When Ti2Si (space group Fd-3m) is calculated with PBEsol, the ρ is 4.078 g/cm³, the mean nearest-neighbour distance is 2.476 Å, the cell length a is 9.309 Å and the average distance from the Si site to its 6 nearest neighbors is 2.476 Å. When Sr2HfRuO6 (space group P4/mmm) is calculated with HSE06, the largest local magnetic moment (spin contribution) is 1.508 μ_B. We ran PBEsol on zinc-blende InN (-2.4% (001) biaxial strain) and found that its volume per atom is 15.2 A^3/atom. In experiments on unstrained InN (P63mc), the volume is 15.39 Å³/atom (diffraction). When Pt4Pd2GeSi2 (space group Immm) ([010] axis strained by +3%, remaining dimensions unchanged) is calculated with r2SCAN, the electronic density of states near the Fermi level (within about 0.2 eV) is 0.326 states/eV per atom, the E(ε) − E(0) is 11.60 meV per atom and the stress along the uniaxial loading direction (positive for tension) is 7.546 GPa.